{"formula": "Na2MnSnSe4", "sg": "#81", "case": "neutral sodium-on-manganese antisite defect, 32-atom cell", "xc": "r²SCAN", "net spin magnetisation per cell [μ_B]": 4, "maximum atom-resolved spin moment [μ_B]": 4.397}
{"formula": "Lu2Si2O7", "sg": "#11", "case": "neutral oxygen vacancy (site 5 of 5), 44-atom cell", "xc": "HSE06", "calculated largest energy gap near the Fermi level [eV]": 4.795, "calculated occupied-unoccupied gap [eV]": 4.795, "observed": "undoped Lu2Si2O7 (C2/m): optical gap = 7.15 eV (10 K, exciton peak in synchrotron VUV luminescence excitation)"}
{"formula": "Ni5Si", "sg": "P-62m", "xc": "PBEsol", "unit-cell edge length a [Å]": 4.239, "lattice constant c [Å]": 3.988}
{"formula": "VW4Si10", "sg": "#69", "case": "(010) surface plane, 7.8 Å film", "xc": "r2SCAN+SOC", "WF [eV]": 4.53}
{"formula": "Ca3Ir4Sn4", "sg": "I-43m", "xc": "r²SCAN", "average volume per atom [A^3/atom]": 23.3}
{"formula": "HgGaAlS3Se", "sg": "#1", "case": "neutral hydrogen in an interstitial position, 35-atom cell, from the pure elements", "xc": "LDA", "remark": "doubtful: it includes the strain energy of another functional's geometry", "E_form [eV]": 0.85}
{"formula": "USb2O6", "sg": "C2/m", "case": "sheet, 1 layer", "xc": "LDA", "ionization potential [eV]": 6.62}
{"formula": "Fe6BGe2", "sg": "#189", "case": "neutral iron-on-germanium antisite defect, 27-atom cell", "xc": "HSE06", "DOS near EF (about ±0.4 eV) [states/eV per atom]": 0.298, "spin polarisation near the Fermi level [%]": -50.94, "net spin magnetisation per cell [μ_B]": 48.29, "maximum atom-resolved spin moment [μ_B]": 3.025}
{"formula": "Ti2RuPt5", "sg": "#55", "xc": "PBEsol", "DOS near EF (about ±0.4 eV) [states/eV per atom]": 0.518}
{"formula": "HfTiFe2Ir2Ga2", "sg": "#115", "xc": "PBEsol+DMFT", "largest long-lived d-shell local moment in the paramagnetic state [μ_B]": 0.171, "largest instantaneous d-shell moment m_inst [μ_B]": 1.680, "quasiparticle mass renormalization": 1.415}
{"formula": "Mo2Mn3Co", "sg": "#166", "xc": "PBEsol", "DOS near EF (about ±0.4 eV) [states/eV per atom]": 1.187, "polycrystalline shear modulus in the Voigt-Reuss-Hill approximation [GPa]": 145.0, "E_Hill [GPa]": 375.7, "single-crystal elastic constant C11 [GPa]": 511.7, "single-crystal elastic constant C12 [GPa]": 217.5, "single-crystal elastic constant C13 [GPa]": 195.4}
{"formula": "Sc3Hf5N8", "sg": "R-3m", "case": "neutral Hf-on-Sc antisite, 32-atom cell", "xc": "HSE06", "DOS near EF (about ±0.4 eV) [states/eV per atom]": 0.227}
{"formula": "α-P3N5", "sg": "#15", "case": "selenium substitutional on nitrogen (site 2 of 3), 1 in 20", "xc": "r²SCAN", "net spin magnetisation per cell [μ_B]": 1, "maximum atom-resolved spin moment [μ_B]": 0.095}
{"formula": "MgCdS2", "sg": "#26", "case": "(010) surface plane, 14.1 Å film", "xc": "HISS+SOC", "ionization potential [eV]": 7.38}
{"formula": "Zn3CdSSe2Te", "sg": "#46", "xc": "Stillinger-Weber (force field)", "polycrystalline shear modulus in the Voigt-Reuss-Hill approximation [GPa]": 32.85, "E_Hill [GPa]": 85.51, "max. Γ phonon freq. (computed cell) [cm⁻¹]": 408.6, "mixing energy relative to Cd4SSe2Te and Zn4SSe2Te in the Amm2 structure [meV per atom]": 11.39, "Poisson's ratio νH in the Hill approximation": 0.302, "speed of sound (longitudinal, polycrystalline) [km s⁻¹]": 4.684}
{"formula": "RbK2Bi", "sg": "#187", "case": "(11-20) surface plane, 12.4 Å film", "xc": "PBEsol", "ionization potential [eV]": 2.59}
{"formula": "Bi2TeO5", "sg": "Aem2", "xc": "DD-RSH-CAM", "calculated largest energy gap near the Fermi level [eV]": 3.798, "calculated occupied-unoccupied gap [eV]": 3.798, "observed": "band gap = 3.21 eV"}
{"formula": "SrRhGe2Si", "sg": "#107", "case": "neutral germanium vacancy, 25-atom cell", "xc": "r2SCAN+D3(BJ)", "DOS near EF (about ±0.4 eV) [states/eV per atom]": 0.405}
{"formula": "La5Ir2O12", "sg": "#12", "xc": "MS1", "DOS near EF (about ±0.4 eV) [states/eV per atom]": 0.317}
{"formula": "MgZn2Se2Te", "sg": "#8", "case": "(010) surface plane, 8.3 Å film", "xc": "MS0", "remark": "doubtful: it includes the strain energy of another functional's geometry", "γ_surf [J/m²]": 0.38}
{"formula": "ScNbGe", "sg": "#129", "case": "(001) surface plane, 22.1 Å film", "xc": "PET-OMAD-S (machine-learned potential)", "γ_surf [J/m²]": 0.99}
{"formula": "La3Ti2N6", "sg": "#139", "case": "(101) surface plane, 11.6 Å film", "xc": "OFR2", "WF [eV]": 4.00}
{"formula": "CaMg11Pd", "sg": "P-1", "case": "neutral He interstitial, 26-atom cell, from the pure elements", "xc": "MACE-MPA-0 (machine-learned potential)", "E_form [eV]": 0.38}
{"formula": "TiCo2NiSi2", "sg": "#31", "case": "(100) surface plane, 7.2 Å film", "xc": "LDA", "DOS near EF (about ±0.2 eV) [states/eV per atom]": 0.777}